| Crystal | Space group | Theory | Calculated Eg [eV] | experiment |
|---|---|---|---|---|
| Zr₂TiSe₆ | P3̄m1 | hybrid DFT (HSE06) | 0.69 | - |
| Sc₃RhO₆ | R3̄ | hybrid DFT (HSE06) | 3.87 | - |
| Ta₂Cr₃Si | P6₃/mmc | DFT (r2SCAN) | 0.00 | - |
| tetragonal LaVO₄ | - | DFT (r2SCAN) | 3.45 | LaVO4 (P21/c): optical gap 3.4 eV (roughly, from a Tauc plot that assumes an indirect gap, at room temperature, by diffuse reflectance, on a polycrystal) |
| 3R-MoSeS | - | GW (G₀W₀@r2SCAN) | 1.26 | MoSeS (P3m1): optical gap 1.78 eV (film, 1 layer, 0 K, photoluminescence of the neutral exciton) |
| HfTeSe | P3m1 | hybrid DFT (HSE06) | 0.30 | - |
| Bi2MnFeO6 | Pc | r2SCAN+U | 0.60 | - |
| CsCaNi₄As₄ | P4/mmm | DFT (r2SCAN) | 0.00 | - |